Compound & Space group & System & Functional & Remark & Atomic volume [Å^3/atom] & measured \\
\hline
ordered BaCu$_2$SnSe$_{0.5}$S$_{2.5}$Te & P1 & - & PET-OMat-S+D3(BJ) (machine-learned potential) & - & 25.1 & - \\
LaSn & Pm$\bar{3}$m & - & HSE06 & - & 31.1 & - \\
K$_2$NiCl$_5$ & I4mm & - & PBEsol & - & 26.3 & - \\
ordered Sr$_{0.75}$Ca$_{0.25}$O & Pm$\bar{3}$m & - & r2SCAN & - & 16.4 & - \\
MgZnC & P$\bar{4}$3m & - & HSE06 & - & 12.2 & - \\
Hf2RuPdP2 & Pmm2 & - & HSE06 & - & 17.4 & - \\
C$_4$H$_4$Br$_2$ & P$\bar{1}$ & - & r²SCAN+D3(BJ) & - & 14.3 & - \\
Ti$_2$CuAl & Pmmm & at 16 gigapascals & PBEsol & - & 13.3 & - \\
GeAs2S2Te2 & Imm2 & - & r2SCAN & - & 25.4 & - \\
Sr2Ag2PSb & P-6m2 & +1.5% biaxial strain in the (10-10) plane & r2SCAN & - & 26.6 & - \\
SrMg4Ge3 & P4/mmm & - & PBEsol & - & 22.3 & - \\
ZnGa$_2$S$_2$TeSe & P1 & - & r2SCAN & - & 24.2 & - \\
Ag$_2$CdSiSTe$_3$ & Cm & Cm ordered phase, 67% dissimilar pairs & r2SCAN & - & 28.9 & - \\
Fe$_3$SnTe$_2$ & P6$_3$/mmc & - & LDA & - & 19.4 & - \\
Na2InFeO4 & P2/m & - & r2SCAN & - & 11.5 & - \\
SrMoS$_4$ & I4$_1$/amd & - & PET-OMAD-S (machine-learned potential) & - & 28.0 & - \\
Cs$_2$LiOsC$_6$N$_6$ & Fm$\bar{3}$m & - & MS1 & - & 19.6 & - \\
Co3Zn2B2 & Cmmm & spins alternating (100) planes & HSE06 & - & 10.3 & - \\
chi-WCo$_3$ & - & -2.4% biaxial strain parallel to (0001) & HSEsol & doubtful & 10.8 & unstrained WCo3 (P63/mmc): volume 11.69 Å³/atom (diffraction) \\
Sb$_3$Cl$_{14}$Br & I4/m & - & MACE-MPA-0+D3(BJ) (machine-learned potential) & - & 29.7 & - \\
HfIr$_6$Sn & Cmmm & ordered variant in P4/mmm & PBEsol & - & 15.2 & - \\
Cu$_6$Hf$_2$TaAs$_6$ & P$\bar{3}$1m & - & PBEsol & - & 16.4 & - \\
BaCdBiF & P4/nmm & - & vdW-DF-C09 & - & 25.7 & - \\
Ta$_2$W$_3$Sn & Cmmm & - & SG4 & - & 17.0 & - \\